Formula & Symmetry & Case & Functional & Remark & Mean atomic volume [Å³ per atom] & lab value \\
\hline
MgSc2SiO6 & I4/m & - & DFT-PBEsol & - & 9.4 & - \\
CaClI & C2/m, No. 12 & under an applied pressure of 1 GPa & PBEsol+D3 & - & 30.9 & - \\
aluminum monoselenide (AlSe) & C2/m, No. 12 & - & rev-vdW-DF2 & - & 26.0 & - \\
indium monosulfide (InS) & Pnnm, No. 58 & biaxially strained by -4.5% in the (010) plane & DFT (LDA) & doubtful: it relaxed to a cell whose proportions differ from the given one's by over 8% & 21.0 & unstrained InS (Pnnm): volume = 23.29 Å³/atom (diffraction) \\
ZrS₂Br₂ & C2/m, No. 12 & - & PET-OMat-S+D3(BJ) (machine-learned potential) & - & 25.6 & - \\
ordered NaGaS₁.₅Se₀.₅ & P3m1, No. 156 & under an applied pressure of 3 GPa & DFT (LDA) & - & 21.0 & - \\
Pb2SiGe2C & P3m1 & - & HSE03 & - & 23.7 & - \\
RbTlI₂ & R3m, No. 160 & - & r2SCAN+SOC & - & 47.1 & - \\
Ga2AsSb & Cm & -3% uniaxial strain along [100] & r2SCAN+D4 & - & 24.9 & - \\
MnIn₄ & Im3̄m, No. 229 & - & DFT-HSE06 & - & 25.6 & - \\
Au5Al3 & Cmmm & - & DFT-r2SCAN & - & 16.4 & - \\
AlBiO₃ & C2/m, No. 12 & - & r2SCAN+D3(BJ) & - & 12.0 & - \\
MgPb₂SnSe₄ & P2/m, No. 10 & - & SCAN & - & 26.4 & - \\
Fe₂NiTe₃ & R3̄c, No. 167 & - & DFT-r2SCAN & - & 17.5 & - \\
W₅Ag & Cmmm, No. 65 & biaxially strained by +1% in the (001) plane & r2SCAN+D3(BJ)+SOC & - & 16.2 & - \\
ZrTeH₂ & R3̄m, No. 166 & - & optB88-vdW & - & 15.1 & - \\
ZnAu & P3̄m1, No. 164 & superlattice with a 3 + 3 repeat & PET-OMat-S (machine-learned potential) & - & 16.7 & ZnAu (Pm-3m): volume = 16.23 Å³/atom (diffraction) \\
Na₃Hg₂In₃Te₈ & P4̄, No. 81 & - & DFT-HSE06 & - & 37.6 & - \\
AgSc₂Au & Fm3̄m, No. 225 & - & r2SCAN-L & - & 19.7 & - \\
Nb₅Mo & P4/mmm, No. 123 & - & BLYP & - & 18.4 & - \\
TiPSe & Immm, No. 71 & - & DFT-r2SCAN & - & 16.7 & - \\
LaAuCu2 & R3m & - & DFT-HSE06 & - & 20.7 & - \\
CaLaRhPd & C2, No. 5 & - & BEEF-vdW & - & 24.4 & - \\
Ag₂Al & Fm3̄m, No. 225 & - & DFT-PBEsol & - & 18.5 & - \\